Calculated properties

Crystal & Symmetry & Case & Functional & Remark & Result & experimental value \\
\hline
NaNCO & R3m & - & PBEsol & - & reciprocal of the direction-averaged inverse hole effective mass 2.434 m_e; stiffness matrix element C11 35.78 GPa; stiffness matrix element C12 13.21 GPa; stiffness matrix element C13 20.56 GPa; stiffness matrix element C33 93.20 GPa & - \\
α-GeTe & R3m & -0.75% biaxial strain in the (0001) plane & rSCAN & - & strain energy per atom 1.015 meV atom⁻¹; average in-plane stress (tensile positive) -0.708 GPa & - \\
AlPS4 & I-4 & - & PBEsol & without LO-TO splitting & highest phonon wavenumber at q = 0 (without LO–TO splitting) 542 1/cm & - \\
RuAgCu$_{2}$ & P4/mmm & - & PBEsol & - & electronic DOS in a window of about ±0.2 eV centered on the Fermi energy 0.612 states/eV per atom; unscreened plasma energy averaged over polarisation directions 5.534 eV; ħω_p,ab 4.740 eV; Drude plasma frequency for light polarized along c 6.851 eV; product of resistivity and electron mean free path, averaged over directions 9.802 10⁻¹⁶ Ω m²; ρλ figure of merit for basal-plane transport 13.95 10⁻¹⁶ Ω m² & - \\
KH & Fm-3m & - & PBE & - & total (electronic + ionic) dielectric constant 8.3 & - \\
Al2AsSb & P-4m2 & +2% biaxial strain in the (001) plane & PBEsol+SOC & - & softest optical mode frequency at q = 0 (negative if unstable) 75.96 1/cm & - \\
B1 yttrium arsenide & - & (001) in-plane biaxial strain of -4.5% & r²SCAN & doubtful & ħω_p,ab 2.370 eV & - \\
NaHg$_{2}$ & P6/mmm & - & LDA & - & volume per atom 22.0 A^3/atom & volume 23.58 Å³/atom (diffraction) \\